DFT results

rhombohedral ordered HgS₀.₂₅Se₀.₅Te₀.₂₅ [R3m], (10-10) biaxial strain, ε = -1.5%
functional: r2SCAN
lattice constant a: 4.443 Å
c: 42.54 Å
calculated density: 7.801 g/cm³
mean nearest-neighbor separation: 2.647 Å
longest Te–X distance (X = first-shell neighbor): 2.819 Å
lattice strain Δd/d_0 of the (10-10) planes: 1.754 %

rhombohedral C3 Fe6 N2 [R-3m], P = 6 GPa
functional: PBEsol
lattice constant a: 3.156 Å
c: 33.34 Å
calculated density: 6.911 g/cm³
mean nearest-neighbor separation: 1.815 Å

orthorhombic Ca3 Ge1 O1 [Imma], +2% [100] uniaxial strain
functional: HSE06
lattice constant a: 6.799 Å
lattice constant b: 9.399 Å
c: 6.666 Å
calculated density: 3.257 g/cm³
mean nearest-neighbor separation: 2.522 Å
minimum distance from Ca to its nearest neighbors: 2.361 Å
experiment: Ca3 Ge1 O1 (Imma): a = 6.69, b = 9.45, c = 6.69 Å (powder X-ray diffraction, on the paper's own axes)

Ba2Bi2O5 [Ima2]
functional: HSE06
lattice constant a: 16.01 Å
lattice constant b: 6.581 Å
c: 6.762 Å
calculated density: 7.204 g/cm³
mean nearest-neighbor separation: 2.203 Å
minimum distance from Bi to its nearest neighbors: 2.045 Å

orthorhombic Ag2 Ge1 S3 [Cmc2₁]
functional: r2SCAN
lattice constant a: 11.80 Å
lattice constant b: 7.032 Å
c: 6.449 Å
calculated density: 4.772 g/cm³
mean nearest-neighbor separation: 2.309 Å
experiment: a = 11.791, b = 7.079, c = 6.344 Å (diffraction, on the paper's own axes), density = 4.828 g/cm³ (orthorhombic, calculated from lattice parameters, X-ray)

tetragonal In5 Li1 S4 Se4 [P-42m], -2% [110] uniaxial strain
functional: r2SCAN
lattice constant a: 5.637 Å
c: 11.75 Å
calculated density: 4.560 g/cm³
mean nearest-neighbor separation: 2.497 Å
minimum distance from Li to its nearest neighbors: 2.444 Å
longest Li–X distance (X = first-shell neighbor): 2.444 Å

GeSi2 [P-3m1]
functional: HSE06
lattice constant a: 3.881 Å
c: 19.23 Å
calculated density: 3.410 g/cm³
mean nearest-neighbor separation: 2.377 Å
minimum distance from Ge to its nearest neighbors: 2.385 Å
longest Ge–X distance (X = first-shell neighbor): 2.461 Å

tetragonal vanadium molybdenum germanide (V₂MoGe₂) [P4/mbm], (110) biaxial strain, ε = -1%
functional: r2SCAN
lattice constant a: 6.583 Å
c: 3.274 Å
calculated density: 8.034 g/cm³
mean nearest-neighbor separation: 2.493 Å
minimum distance from Mo to its nearest neighbors: 2.546 Å
longest Mo–X distance (X = first-shell neighbor): 2.575 Å